{"compound": "silver rhodium selenide AgRhSe2", "space_group": "R-3m", "method": "r²SCAN", "remark": "doubtful", "c [Å]": 19.90}
{"compound": "Mo-Ni-Cu-Al compound MoNiCuAl", "space_group": "P4mm", "system": "+2% isotropic strain within the (100) plane", "method": "GGA-PBEsol", "c [Å]": 7.016, "volumetric mass density [g cm⁻³]": 7.898, "average nearest-neighbour interatomic distance [Å]": 2.538, "shortest bond length from Al to its first coordination sphere [Å]": 2.469, "longest Al bond length in the first coordination shell [Å]": 2.762, "(100) out-of-plane strain [%]": -1.767}
{"compound": "Ag3AsO4", "space_group": "R3c", "system": "+1% strain applied along the [11-20] axis", "method": "r²SCAN", "c [Å]": 10.55, "volumetric mass density [g cm⁻³]": 6.611, "average nearest-neighbour interatomic distance [Å]": 1.919, "shortest bond length from As to its first coordination sphere [Å]": 1.696, "longest As bond length in the first coordination shell [Å]": 1.717, "average Poisson strain [%]": -0.424, "measured": "unstrained Ag3AsO4 (P-43n): density 6.657 g/cm³"}
{"compound": "Fe-Pt-Ni compound FePt2Ni", "space_group": "P4/mmm", "system": "-0.5% strain applied along the [100] axis", "method": "GGA-PBEsol", "c [Å]": 3.640, "volumetric mass density [g cm⁻³]": 15.91, "average nearest-neighbour interatomic distance [Å]": 2.628, "shortest bond length from Fe to its first coordination sphere [Å]": 2.628, "longest Fe bond length in the first coordination shell [Å]": 2.690, "average Poisson strain [%]": 0.186, "measured": "unstrained FePt2Ni (ferronickelplatinum, P4/mmm): a = 3.871, c = 3.635 Å, density 15.39 g/cm³ (calculated from X-ray cell)"}
{"compound": "barium zirconium arsenide BaZrAs2", "space_group": "P6_3/mmc", "system": "+0.5% isotropic strain within the (10-10) plane", "method": "r²SCAN", "c [Å]": 14.89, "volumetric mass density [g cm⁻³]": 5.826, "average nearest-neighbour interatomic distance [Å]": 2.901, "shortest bond length from As to its first coordination sphere [Å]": 2.785, "longest As bond length in the first coordination shell [Å]": 2.793, "(10-10) out-of-plane strain [%]": -0.412}
{"compound": "LaCuPb", "space_group": "P63mc", "system": "-0.75% biaxial strain in the (10-10) plane", "method": "r²SCAN", "c [Å]": 7.929, "volumetric mass density [g cm⁻³]": 8.992, "average nearest-neighbour interatomic distance [Å]": 2.882, "shortest bond length from Cu to its first coordination sphere [Å]": 2.768, "longest Cu bond length in the first coordination shell [Å]": 3.367, "(10-10) out-of-plane strain [%]": 0.584}
{"compound": "Li3VS3Te", "space_group": "R3m", "method": "GGA-PBEsol", "remark": "doubtful", "c [Å]": 9.700}
{"compound": "RuNiAl2", "space_group": "P4/mmm", "system": "+3% biaxial strain in the (100) plane", "method": "r²SCAN", "c [Å]": 3.102, "volumetric mass density [g cm⁻³]": 6.823, "average nearest-neighbour interatomic distance [Å]": 2.529, "shortest bond length from Ni to its first coordination sphere [Å]": 2.529, "longest Ni bond length in the first coordination shell [Å]": 2.609, "(100) out-of-plane strain [%]": -1.900}
{"compound": "ilmenite CdSnO3", "space_group": "R-3", "system": "-2% uniaxial strain along [11-20]", "method": "HSE06", "c [Å]": 15.16, "volumetric mass density [g cm⁻³]": 7.175, "average nearest-neighbour interatomic distance [Å]": 2.073, "shortest bond length from Cd to its first coordination sphere [Å]": 2.210, "longest Cd bond length in the first coordination shell [Å]": 2.526, "average Poisson strain [%]": 0.764, "measured": "unstrained CdSnO3 (R-3): a = 5.453, c = 14.96 Å; unstrained CdSnO3 (perovskite type, Pnma): density 7.615 g/cm³ (X-ray cell volume)"}
{"compound": "Hf7Co6", "space_group": "R-3m", "method": "r²SCAN", "remark": "doubtful", "c [Å]": 26.27}
{"compound": "Sc-Ti-Hf-Pd compound ScTiHf2Pd12", "space_group": "I4/mmm", "system": "-0.5% strain applied along the [100] axis", "method": "r²SCAN", "c [Å]": 15.86, "volumetric mass density [g cm⁻³]": 11.60, "average nearest-neighbour interatomic distance [Å]": 2.771, "shortest bond length from Hf to its first coordination sphere [Å]": 2.785, "longest Hf bond length in the first coordination shell [Å]": 2.817, "average Poisson strain [%]": 0.144}
{"compound": "calcium bismuth oxide Ca4Bi2O", "space_group": "I4/mmm", "system": "+1.5% strain applied along the [100] axis", "method": "HSE06", "c [Å]": 16.49, "volumetric mass density [g cm⁻³]": 5.255, "average nearest-neighbour interatomic distance [Å]": 2.713, "shortest bond length from Ca to its first coordination sphere [Å]": 2.366, "longest Ca bond length in the first coordination shell [Å]": 2.685, "average Poisson strain [%]": -0.343, "measured": "unstrained Ca4Bi2O (I4/mmm): c = 16.505 Å"}
{"compound": "rubidium sodium molybdenum fluoride RbNaMoF6", "space_group": "P312", "method": "GGA-PBEsol", "remark": "doubtful", "c [Å]": 5.780}
{"compound": "calcium indium aluminum selenide CaInAlSe4", "space_group": "I-4", "system": "-1% isotropic strain within the (100) plane", "method": "HSE06", "c [Å]": 9.407, "volumetric mass density [g cm⁻³]": 4.002, "average nearest-neighbour interatomic distance [Å]": 2.486, "shortest bond length from In to its first coordination sphere [Å]": 2.581, "longest In bond length in the first coordination shell [Å]": 2.585, "(100) out-of-plane strain [%]": 0.718}
{"compound": "Bi2Ge3O9", "space_group": "P63/m", "system": "-1.2% biaxial strain in the (11-20) plane", "method": "r²SCAN+D3(BJ)", "c [Å]": 9.735, "volumetric mass density [g cm⁻³]": 6.383, "average nearest-neighbour interatomic distance [Å]": 1.796, "shortest bond length from O to its first coordination sphere [Å]": 1.729, "longest O bond length in the first coordination shell [Å]": 1.785, "(11-20) out-of-plane strain [%]": 0.640, "measured": "unstrained Bi2Ge3O9 (P63/m): a = 7.006, c = 9.786 Å (diffraction)"}
{"compound": "magnesium carbide MgC2", "space_group": "P4_2/mnm", "system": "+3% isotropic strain within the (100) plane", "method": "HSE06", "c [Å]": 5.090, "volumetric mass density [g cm⁻³]": 2.053, "average nearest-neighbour interatomic distance [Å]": 1.547, "shortest bond length from C to its first coordination sphere [Å]": 1.244, "longest C bond length in the first coordination shell [Å]": 1.244, "(100) out-of-plane strain [%]": -3.234, "measured": "unstrained MgC2 (P42/mnm): a = 3.934, c = 5.021 Å (powder, diffraction); unstrained MgC2 (tetragonal, P42/mnm): density 2.07 g/cm³"}
{"compound": "HgAlSbS", "space_group": "R3m", "method": "r²SCAN", "remark": "doubtful", "c [Å]": 20.72}
{"compound": "Ni-Au-Sn compound Ni2AuSn4", "space_group": "R-3m", "system": "+1.2% isotropic strain within the (11-20) plane", "method": "r²SCAN", "c [Å]": 26.93, "volumetric mass density [g cm⁻³]": 9.359, "average nearest-neighbour interatomic distance [Å]": 2.646, "shortest bond length from Au to its first coordination sphere [Å]": 2.679, "longest Au bond length in the first coordination shell [Å]": 2.886, "(11-20) out-of-plane strain [%]": -1.041}
{"compound": "Ag6SeO6", "space_group": "R-3", "system": "+2% isotropic strain within the (11-20) plane", "method": "r²SCAN", "c [Å]": 6.612, "volumetric mass density [g cm⁻³]": 7.568, "average nearest-neighbour interatomic distance [Å]": 1.997, "shortest bond length from O to its first coordination sphere [Å]": 1.840, "longest O bond length in the first coordination shell [Å]": 1.841, "(11-20) out-of-plane strain [%]": -2.660}
{"compound": "lanthanum silver tungsten oxide LaAgW2O8", "space_group": "I-4", "system": "+1% strain applied along the [110] axis", "method": "HSE06", "c [Å]": 11.61, "volumetric mass density [g cm⁻³]": 7.181, "average nearest-neighbour interatomic distance [Å]": 1.910, "shortest bond length from Ag to its first coordination sphere [Å]": 2.561, "longest Ag bond length in the first coordination shell [Å]": 2.678, "average Poisson strain [%]": -0.332}
{"compound": "La2NiAl4Ge2", "space_group": "I4/mmm", "system": "+1.2% biaxial strain in the (100) plane", "method": "r²SCAN", "c [Å]": 20.21, "volumetric mass density [g cm⁻³]": 5.318, "average nearest-neighbour interatomic distance [Å]": 2.687, "shortest bond length from La to its first coordination sphere [Å]": 3.080, "longest La bond length in the first coordination shell [Å]": 3.300, "(100) out-of-plane strain [%]": -0.694}
{"compound": "Ba2CuFeO3S", "space_group": "P4/nmm", "system": "-2.4% isotropic strain within the (100) plane", "method": "r²SCAN", "c [Å]": 16.12, "volumetric mass density [g cm⁻³]": 6.091, "average nearest-neighbour interatomic distance [Å]": 2.231, "shortest bond length from O to its first coordination sphere [Å]": 1.883, "longest O bond length in the first coordination shell [Å]": 2.070, "(100) out-of-plane strain [%]": 2.207}
{"compound": "Ti2Ag", "space_group": "I4/mmm", "system": "+1.5% uniaxial strain along [100]", "method": "r²SCAN", "c [Å]": 11.68, "volumetric mass density [g cm⁻³]": 6.564, "average nearest-neighbour interatomic distance [Å]": 2.829, "shortest bond length from Ag to its first coordination sphere [Å]": 2.899, "longest Ag bond length in the first coordination shell [Å]": 2.986, "average Poisson strain [%]": -0.484, "measured": "unstrained Ti2Ag (MoSi2 type (C11b), I4/mmm): a = 2.96, c = 11.85 Å (converted to the accepted unit cell)"}
{"compound": "chalcopyrite CdSiAs2", "system": "-0.75% isotropic strain within the (100) plane", "method": "HSE06", "c [Å]": 10.87, "volumetric mass density [g cm⁻³]": 5.077, "average nearest-neighbour interatomic distance [Å]": 2.428, "shortest bond length from Si to its first coordination sphere [Å]": 2.355, "longest Si bond length in the first coordination shell [Å]": 2.358, "(100) out-of-plane strain [%]": 0.733, "measured": "unstrained CdSiAs2 (chalcopyrite, I-42d): a = 5.884, c = 10.882 Å (298 K), density 5.12 g/cm³ (X-ray density, X-ray diffraction)"}